* B82-Zr2Al [P63/mmc], neutral Al vacancy, 36-atom cell: GGA-PBE density of states within about 0.4 eV of the Fermi level 0.996 states/eV per atom
* CrI₃ [P3₁12], 2D slab, 2 layers: PBE+D3(BJ) mean distance to the nearest neighbour 2.712 Å, height between the outermost atoms 9.700 Å, mean spacing of the layers 6.571 Å
* Sb₂SeTe₂ [R3m]: PBE0@PBE calculated smallest direct gap 0.627 eV; vs experiment: Sb2SeTe2 (alloy, R-3m): band gap 0.42 eV (98 K, FTIR)
* TaNb₂C₃ [P-3m1], (10-10) face, 8.2 Å film: r2SCAN+rVV10 density of states within about 0.2 eV of the Fermi level 0.327 states/eV per atom
* SiCO₄ [P2₁], aluminum replacing carbon (Al_{C}), 1 in 4: GGA-PBEsol lattice constant a 4.631 Å, lattice constant b 4.656 Å, lattice constant c 6.381 Å, mean distance from the doped site to its 4 nearest neighbours 1.747 Å, change in volume per atom 15.88 %
* SrAg₄AsSb [R3m], silicon replacing arsenic (Si_{As}), 1 in 4: GGA-PBEsol density of states within about 0.4 eV of the Fermi level 0.197 states/eV per atom
* HfZrMo4 [F-43m], Ta substituting for Zr, 1 in 4: r2SCAN meta-GGA (remark: doubtful: it includes the strain energy of another functional's geometry) substitution energy 0.41 eV
* TiTaSi₂ [Immm]: PET-MAD-S 1.6 (machine-learned potential) formation energy -0.38 eV per atom